## Mo3Re2Os2C4 [R3m]
DFT-r2SCAN results
mass per unit volume: 14.48 g/cm3
energy above the convex hull of competing phases: 46 meV/atom
E_coh per atom: 7.23 eV per atom
DOS at the Fermi level: 0.26 per eV per atom

## Ce2Os [I4/mmm], (001) surface
DFT-PBE results
E_vac − EF: 2.95 eV

## CuAl7As8 [F-43m]
DFT-r2SCAN results
mass per unit volume: 3.92 g/cm3
energy above the convex hull of competing phases: 80 meV/atom
E_coh per atom: 3.72 eV per atom
DOS at the Fermi level: 0.34 per eV per atom

## rhombohedral Ba₂IrI₂ [R3̄m, rhombohedral]
vdW-DF3-opt2 results
E_form: -0.69 eV per atom

## orthorhombic LuNiSn [Pnma, orthorhombic]
DFT-r2SCAN results
mass per unit volume: 10.16 g/cm3
energy above the convex hull of competing phases: -47 meV/atom
E_coh per atom: 4.74 eV per atom
DOS at the Fermi level: 0.45 per eV per atom

## tetragonal BaSc₂Ti₃Ru₄ [P4/nmm, tetragonal]
DFT-r2SCAN results
maximum local magnetic moment: 0.12 μ_B
magnetisation μ0M: 0.03 T
abs(P(EF)): 1 %
FM stabilisation energy against the most favourable competing order: 41 meV per magnetic atom

## KCoO2 [P4/nmm]
r2SCAN+rVV10 results
V/N: 13.9 A^3/atom
observed: volume 14.36 Å³/atom (diffraction)

## trigonal InGeSbO₆ [P312, trigonal]
r2SCAN+rVV10 results
E_form: -1.81 eV per atom

## orthorhombic ordered Sr₀.₅Ca₀.₅TiO₃ [Pmn2₁, orthorhombic]
DFT-r2SCAN results
E_form: -3.44 eV per atom

## Si with 8.5×10¹⁴ cm⁻³ P
effective-mass theory with HSE06 parameters and dopant level results
remark: the next with an even envelope
level spacing ΔE (ground to next level): 7.24 meV

## tetragonal Yb₄Sb₂O [I4/mmm, tetragonal], U: 7, valence: 2
r2SCAN+U, with Yb²⁺ and U = 7 eV results
position of the highest occupied 4f level (r2SCAN+U): -1.3 eV

## rhombohedral TlZrTe₂ [R3m, rhombohedral], (0001) slab
r2SCAN+rVV10 results
surface energy: 0.35 J/m²

## Mg-doped GaAs (10^18.5 cm⁻³) grown at 700 °C with an anion share of 0.5
VASP (PBEsol with hybrid band edges) results
common logarithm of the number of holes per cubic centimeter: 18.49
acceptor level measured from the valence-band edge: 0.0203 eV
log₁₀ of the charge carried by compensating defects in e per cm³: 16.49
log10 of the solubility limit in cm⁻³: 18.31
dopant supersaturation: 0.0708 eV

## GeS [Pca21]
r2SCAN+D4 results
computed minimum vertical gap of the isolated monolayer minus its band gap: 0.00 eV
single-layer E_vac − E_VBM (E_vac − EF for a metal): 5.17 eV
vacuum level offset ΔE_vac between the two sides of an isolated layer: 0.00 eV
computed Eg(monolayer) − Eg(bulk): 1.00 eV
areal magnetization of an isolated monolayer: 0 μB per nm²

## tetragonal SrHBr [P4/nmm, tetragonal]
DFT-r2SCAN results
net magnetization: 0.00 μ_B/atom

## tetragonal MgHg₂ [I4/mmm, tetragonal]
DFT-r2SCAN results
V/N: 21.7 A^3/atom
observed: volume 21.60 Å³/atom (diffraction)

## RbYO2 [R-3m]
TASK results
computed E_gap: 5.44 eV

## as-grown diamond (C) with 10^17.3 cm⁻³ B doping (growth temperature 850 °C)
VASP (PBEsol with hybrid band edges) results
remark: in holes, at the solubility limit
doping limit in cm⁻³ (log10): 15.05

## rhombohedral Ba₃ErRhO₆ [R3̄c, rhombohedral]
DFT-r2SCAN results
mass per unit volume: 7.37 g/cm3
energy above the convex hull of competing phases: -83 meV/atom

## Tb2Ni2B2C2H [Pm], no spin
DFT-r2SCAN results
V/N: 10.9 A^3/atom

## cubic ordered Sr₀.₂₅Ca₀.₇₅O [Pm3̄m, cubic]
DFT-r2SCAN results
EST(h⁺): 0.41 eV
hole polaron level above the VBM: 1.14 eV

## tetragonal CsRh₂P₂ [I4/mmm, tetragonal], (001) slab
r2SCAN+rVV10 results
E_vac − EF: 1.58 eV

## AlSb, doped with 10^19.7 cm⁻³ Ge, grown at 900 °C with anion share 0
VASP (PBEsol with hybrid band edges) results
common logarithm of the number of holes per cubic centimeter: 19.37
log10 of the solubility limit in cm⁻³: 20.16
dopant supersaturation: -0.117 eV

## cubic ZrIrSb [F4̄3m, cubic], (110) slab
HSE06, with the vacuum from r2SCAN+rVV10 results
HSE06 ionisation potential (IP): 4.47 eV
HSE06 electron affinity: 2.38 eV

## hexagonal ThNi₂H₂ [P6/mmm, hexagonal]
r2SCAN+rVV10 results
mass per unit volume: 10.44 g/cm3
energy above the convex hull of competing phases: 75 meV/atom
E_coh per atom: 4.58 eV per atom
DOS at the Fermi level: 0.46 per eV per atom

## CoS2 [Pnnm]
DFT-r2SCAN results
E_form: -0.46 eV per atom
observed: CoS2 (cattierite, Pa-3): formation enthalpy -32.1 kcal/mol (298 K)

## monoclinic ordered Li₂Hg₀.₂₅Cd₀.₇₅Cl₄ [Pm, monoclinic], (001) slab
r2SCAN+rVV10 results
surface energy: 0.10 J/m²

## RbTa2PSe2 [P63/mmc], (0001) surface
r2SCAN+rVV10 results
E_vac − EF: 2.46 eV

## LaCu2P2 [P4/nmm]
DFT-r2SCAN results
mass per unit volume: 6.49 g/cm3
energy above the convex hull of competing phases: 24 meV/atom
E_coh per atom: 4.52 eV per atom
DOS at the Fermi level: 0.18 per eV per atom

## HfO2: the (−111) surface of monoclinic HfO2 with 3 F, 1 O and 2 H added, structure cf36f6
Our DFT code (PBEsol) results
total energy change from the initial state: -0.98 eV

## CoRhGe [Pnma]
DFT-r2SCAN results
E_form: -0.24 eV per atom

## tetragonal ThBeAsN [P4/nmm, tetragonal]
HSE06+D3 results
net magnetization: 0.00 μ_B/atom